{"formula": "Tl2MoCl5", "sg": "I4/mcm", "xc": "r2SCAN+U+rVV10", "largest site-resolved magnetic moment [μB]": 2.11, "saturation magnetic polarisation Js [T]": 0.00}
{"formula": "plutonium trifluoride", "sg": "#194", "xc": "DFT-r2SCAN", "remark": "the magnetic order is undecided", "largest site-resolved magnetic moment [μB]": 4.47, "saturation magnetic polarisation Js [T]": 1.12, "FM stabilisation energy against the most favourable competing order [meV per magnetic atom]": 0.0}
{"formula": "cesium hexabromotungstate(V)", "sg": "#148", "xc": "r2SCAN+rVV10", "largest site-resolved magnetic moment [μB]": 0.66, "saturation magnetic polarisation Js [T]": 0.00, "FM stabilisation energy against the most favourable competing order [meV per magnetic atom]": -3}
{"formula": "EuZn2P2", "sg": "P-3m1", "xc": "r2SCAN+rVV10", "largest site-resolved magnetic moment [μB]": 6.77, "saturation magnetic polarisation Js [T]": 0.84, "magnitude of the spin polarization at the Fermi level [%]": 100, "FM stabilisation energy against the most favourable competing order [meV per magnetic atom]": 4, "experimental value": "saturation moment per atom 1.4 μB (trigonal anti-La2O3 (CaAl2Si2) type, single crystal, in a saturating field, magnetisation versus field)"}
{"formula": "copper manganese chloride (CuMnCl3)", "sg": "#148", "xc": "r2SCAN+U+rVV10", "largest site-resolved magnetic moment [μB]": 4.49, "saturation magnetic polarisation Js [T]": 0.00, "FM stabilisation energy against the most favourable competing order [meV per magnetic atom]": -1}
{"formula": "Mn3Ni8Cu2Ga3", "sg": "P4/mmm", "xc": "DFT-r2SCAN", "largest site-resolved magnetic moment [μB]": 3.63, "saturation magnetic polarisation Js [T]": 0.88, "magnitude of the spin polarization at the Fermi level [%]": 7, "FM stabilisation energy against the most favourable competing order [meV per magnetic atom]": 56.9}
{"formula": "intermetallic YMn8Ga4", "sg": "#119", "xc": "DFT-r2SCAN", "remark": "the magnetic order is undecided", "largest site-resolved magnetic moment [μB]": 3.60, "saturation magnetic polarisation Js [T]": 0.00, "magnitude of the spin polarization at the Fermi level [%]": 0.0, "FM stabilisation energy against the most favourable competing order [meV per magnetic atom]": -164}
{"formula": "Fe2AlB2", "sg": "Cmmm", "xc": "DFT-PBE", "largest site-resolved magnetic moment [μB]": 1.31, "saturation magnetic polarisation Js [T]": 0.67, "magnitude of the spin polarization at the Fermi level [%]": 7, "FM stabilisation energy against the most favourable competing order [meV per magnetic atom]": 19, "experimental value": "ordered moment 1.22 μB (for Fe, 5 K, SQUID saturation magnetization per Fe atom), saturation moment per atom 0.5 μB (orthorhombic AlFe2B2 type, powder, SQUID magnetometry)"}
{"formula": "KCrTe2", "sg": "Fd-3m", "xc": "DFT-r2SCAN", "largest site-resolved magnetic moment [μB]": 3.40, "saturation magnetic polarisation Js [T]": 0.30}
{"formula": "nickel trifluoride", "sg": "#15", "xc": "r2SCAN+U", "largest site-resolved magnetic moment [μB]": 1.00, "saturation magnetic polarisation Js [T]": 0.27, "magnitude of the spin polarization at the Fermi level [%]": 100, "FM stabilisation energy against the most favourable competing order [meV per magnetic atom]": 7.8}
{"formula": "HgIrF6", "sg": "R-3", "xc": "DFT-r2SCAN", "largest site-resolved magnetic moment [μB]": 0.52, "saturation magnetic polarisation Js [T]": 0.00, "FM stabilisation energy against the most favourable competing order [meV per magnetic atom]": 0.0}
{"formula": "Li2Mn2OS2", "sg": "#139", "xc": "DFT-r2SCAN", "largest site-resolved magnetic moment [μB]": 3.90, "saturation magnetic polarisation Js [T]": 0.00, "FM stabilisation energy against the most favourable competing order [meV per magnetic atom]": -162}